Calculated properties

formula  symmetry  expt.  theory  calculated energy gap [eV]
orthorhombic Lu₄In₂Se₇  Cmmm  -  r²SCAN+rVV10  0.6
trigonal LuCuS₂  P3m1  -  HSE06 hybrid DFT  2.4
tetragonal copper(I) tetrabromoaluminate (CuAlBr₄)  P4̄2c  optical gap = 4.39 eV (powder, diffuse reflectance onset)  r2SCAN meta-GGA  2.7
monoclinic ordered Ba₀.₅Ca₀.₅CO₃  P2₁/m  -  DD-r²SCANH with spin-orbit coupling  9.0
hexagonal BaSn₃O₄  P6̄2c  -  HSE06 hybrid DFT  2.6
β-potassium silanide  -  -  HSE06 hybrid DFT  2.8
orthorhombic AlTeI  Pnnm  -  HSE06 hybrid DFT  3.1
orthorhombic CsCu₂Cl₃  Cmcm  CsCu2Cl3 (Cmcm): optical gap = 4.33 eV (film, 90 K, optical absorption)  HSE06 hybrid DFT  3.7
K3Au3As2  R-3m  -  r²SCAN+rVV10  1.1
monoclinic TlNbOCl₄  C2  -  HSE06 hybrid DFT  2.6
chalcopyrite silver aluminum selenide  -  band gap = 2.5 eV  HSE06 hybrid DFT  2.3
rhombohedral ZnNiO₃  R3̄  -  r2SCAN meta-GGA  1.2
monoclinic Y₂Ir₂Al  C2/c  -  r2SCAN meta-GGA  0.0
tetragonal RbPb₂F₅  I4/mcm  -  HSE06 hybrid DFT  5.2
orthorhombic TaVO₅  Pnma  -  r²SCAN+rVV10  2.6
orthorhombic Cs₃Ni₂Ru₄As₆  Immm  -  r²SCAN+rVV10  0.0
YInSe2  R-3m  -  r²SCAN+rVV10  0.9
monoclinic germanium monosulfide (GeS)  P2₁/c  GeS (Pnma): band gap = 1.7 eV (approximate value)  HSE06 hybrid DFT  1.7
monoclinic Ra₂Ca(O₂)₃  C2/c  -  r²SCAN+rVV10  2.8
rhombohedral Ba₃NiPd  R3m  -  r²SCAN+rVV10  0.0
Rb2AgCl3  Pnma  -  DD-r²SCANH with spin-orbit coupling  6.5
tetragonal LaRuSi  P4/nmm  -  DFT (PBE)  0.0
tetragonal LaRu₂Ge₂  I4/mmm  -  r2SCAN meta-GGA  0.0
tetragonal Bi₂NF₃  P4̄m2  -  HSE06 hybrid DFT  2.6